Within HSE, Ba2CaGa2P4 (C2/m) is found to have a theoretical least direct gap of 0.90 eV and a theoretical band gap with spin-orbit coupling of 0.85 eV. AmTa2O7 (C2/m) was studied in HSE, where its theoretical least direct gap equals 1.99 eV. Within HSE, CsNaV2O6 (C2/c, monoclinic) is found to have a theoretical least direct gap of 4.54 eV and a theoretical band gap with spin-orbit coupling of 4.52 eV. Within HSE, Ra2RuF8 (C2/m, monoclinic) is found to have a theoretical least direct gap of 2.82 eV. Within GW (G0W0 from r2SCAN), P2Te2O9 (Cc, monoclinic) is found to have a theoretical least direct gap of 6.03 eV, a quasiparticle weight at valence top of 0.79, a quasiparticle weight at conduction bottom of 0.83, a theoretical band gap with spin-orbit coupling of 5.89 eV and a theoretical least direct gap with spin-orbit coupling of 5.91 eV. Measurements on P2Te2O9 (Cc) find a band gap of 4.3 eV. Within HSE, K3NaPa2Se6 (C2/m, monoclinic) is found to have a theoretical least direct gap of 2.12 eV. Within HSE, Ba2AgGaSe5 (Cmc2_1, orthorhombic) is found to have a theoretical least direct gap of 0.91 eV and a theoretical band gap with spin-orbit coupling of 0.91 eV. Within HSE, SrMgSi2O6 (C2/c, monoclinic) is found to have a theoretical least direct gap of 6.25 eV and a theoretical band gap with spin-orbit coupling of 6.22 eV. PaIBr (C2/m, monoclinic) was studied in HSE, where its theoretical least direct gap equals 0.52 eV. Within HSE, BiCdSe2Br (Pnma, orthorhombic) is found to have a theoretical least direct gap of 2.20 eV, a theoretical band gap with spin-orbit coupling of 1.68 eV and a theoretical least direct gap with spin-orbit coupling of 1.68 eV. (C6H12N10)Cl2 (P-1) was studied in HSE, where its theoretical least direct gap equals 3.18 eV and its theoretical band gap with spin-orbit coupling equals 3.01 eV. Within HSE, Hg11Ga4As4Br16 (C2/m, monoclinic) is found to have a theoretical least direct gap of 2.25 eV, a theoretical band gap with spin-orbit coupling of 2.07 eV and a theoretical least direct gap with spin-orbit coupling of 2.32 eV. Within HSE, NaLiPaBr6 (P-31c, trigonal) is found to have a theoretical least direct gap of 3.35 eV. Within HSE, TaP2O7 (P2_1, monoclinic) is found to have a theoretical least direct gap of 1.74 eV. Within r2SCAN+rVV10, Ca(HSeO4)2·H2O (P2_1/c, monoclinic) is found to have a theoretical least direct gap of 4.44 eV. Within r²SCAN, La2MoTe3O12 (Pnma, orthorhombic) is found to have a theoretical least direct gap of 3.98 eV and a theoretical band gap with spin-orbit coupling of 3.95 eV.